Computed values

| Compound | Symmetry | System | observed | Method | Remark | Result |
|---|---|---|---|---|---|---|
| S | #152 | - | S (Fddd): Debye temperature = 187.5 K (single crystal, from elastic constants, ultrasonic wave velocities); S (amorphous, glassy): Poisson's ratio = 0.379 (273 K) | PBEsol+D3 | - | elastic constant C33 128.8 GPa; elastic constant C44 28.39 GPa; Poisson's ratio (Hill average) 0.251; longitudinal speed of sound in a polycrystal 3.978 km/s; transverse speed of sound in a polycrystal 2.293 km/s; elastic Debye temperature 275.6 K |
| Sr2TiSnO6 | #87 | -2.4% biaxial strain parallel to (001) | - | optB88-vdW | - | mean electron effective mass 0.53 m_e |
| InGaNSb | R3m | - | - | DFT-PBE | doubtful | density of states within about 0.2 eV of the Fermi level 0.181 states/eV per atom |
| Rh5Ga2As | #55 | +1.5% biaxial strain parallel to (100) | - | DFT-PBE | - | density of states within about 0.4 eV of the Fermi level 0.540 states/eV per atom |
| orthorhombic MgGeN2 | Pna21 | +1.5% uniaxial strain along [001], other dimensions held | MgGeN2 (Pna21): band gap = 4.28 eV (film, optical transmittance) | HSE06@PBE | - | computed band gap 4.0 eV |
| Zr3GeO8 | Amm2 | on the lattice of Zr3HfO8 | - | DFT-PBEsol | - | mean electron effective mass 0.68 m_e |
| BiScSTe2 | - | freestanding sheet, +3% equibiaxial in-plane strain | - | hybrid DFT (HSE06) | doubtful: the step to a band edge, which was taken from another method's bands, may not hold here | ionization energy 6.5 eV |
| ordered W0.5Mo0.5 | #25 | under uniaxial strain of -2.4% in the [010] direction | - | DFT-PBEsol | - | density of states within about 0.2 eV of the Fermi level 0.542 states/eV per atom; uniaxial stress, positive in tension -8.546 GPa |
| 1T-SnSe2 | - | under uniaxial strain of +0.5% in the [11-20] direction | unstrained SnSe2 (P-3m1): volume = 25.73 Å³/atom (diffraction) | MACE-MPA-0+D3(BJ) (machine-learned potential) | - | volume 26 Å³/atom |
| Ag2Ga3 | P-3m1 | - | - | DFT-PBE | - | lowest optical phonon at the zone centre (negative if imaginary) 42.90 cm⁻¹ |
| BiVS4 | #187 | [11-20] axis strained by +2.4%, remaining dimensions unchanged | - | PBE+D3(BJ) | - | mean distance to the nearest neighbour 2.569 Å; shortest distance from S to its first shell of neighbours 2.421 Å; longest distance from S to its first shell of neighbours 2.725 Å |
| LiWO3 | R-3c | - | - | DFT-PBEsol | - | formation energy -2.2 eV/atom |
| MoCoZn2 | P4/mmm | - | - | WC | - | density of states within about 0.2 eV of the Fermi level 1.135 states/eV per atom; mean Fermi velocity 2.522 10⁵ m/s; spin polarisation near the Fermi level -53.81 %; largest spin moment on one atom 1.482 μB |
| Fe3Ni2 | #69 | +0.5% biaxial strain parallel to (001) | - | DFT-PBEsol | - | volume 11 Å³/atom |
| GaVCGe | #156 | at 3 GPa | - | DFT-PBEsol | - | density of states within about 0.2 eV of the Fermi level 0.641 states/eV per atom; spin polarisation near the Fermi level 2.66 % |
| GaAl2BN4 | #6 | - | - | DFT-PBEsol | - | mean electron effective mass 0.34 m_e |
| PbSn3O4 | #8 | at 2 GPa | - | rev-vdW-DF2 | - | lattice constant a 4.987 Å; lattice constant b 4.698 Å; lattice constant c 11.67 Å; density 7.617 g/cm³; mean distance to the nearest neighbour 2.166 Å; shortest distance from Sn to its first shell of neighbours 2.115 Å |
| Cu2CdSnO4 | C2/m | +2% biaxial strain in the (001) plane, other dimensions held | - | DFT-PBEsol | - | mean distance to the nearest neighbour 1.941 Å; shortest distance from O to its first shell of neighbours 1.858 Å; longest distance from O to its first shell of neighbours 2.300 Å |
| Be | #194 | at 12 GPa | - | r²SCAN+rVV10 | - | density of states within about 0.2 eV of the Fermi level 0.052 states/eV per atom; Drude plasma energy (mean over directions) 6.089 eV; Drude plasma energy (in the basal plane) 6.538 eV; Drude plasma energy (along c) 5.071 eV; resistivity times mean free path, ρλ (mean over directions) 18.24 10⁻¹⁶ Ω m²; resistivity times mean free path, ρλ (in the basal plane) 16.17 10⁻¹⁶ Ω m² |
| BN | #42 | under uniaxial strain of -2% in the [010] direction | unstrained BN (h-BN, P63/mmc): band gap = 6.1 eV | DFT-PBE | - | computed band gap 3.3 eV |
| O1-CoO2 | - | - | - | vdW-DF-cx | - | lowest optical phonon at the zone centre (negative if imaginary) 457.7 cm⁻¹ |
| PbSi3C2Ge2 | #156 | - | - | DFT-PBE | - | volume 17 Å³/atom |
| CdCoO2 | #115 | - | - | DFT-PBE | not the ground state | density of states within about 0.2 eV of the Fermi level 0.473 states/eV per atom; mean Fermi velocity 1.480 10⁵ m/s; spin polarisation near the Fermi level -91.19 %; shear modulus (Hill average) 14.53 GPa; Young's modulus (Hill average) 41.82 GPa; elastic constant C11 165.9 GPa |
| TaWN2 | P-6 | - | - | SevenNet-0 (machine-learned potential) | - | volume 11 Å³/atom |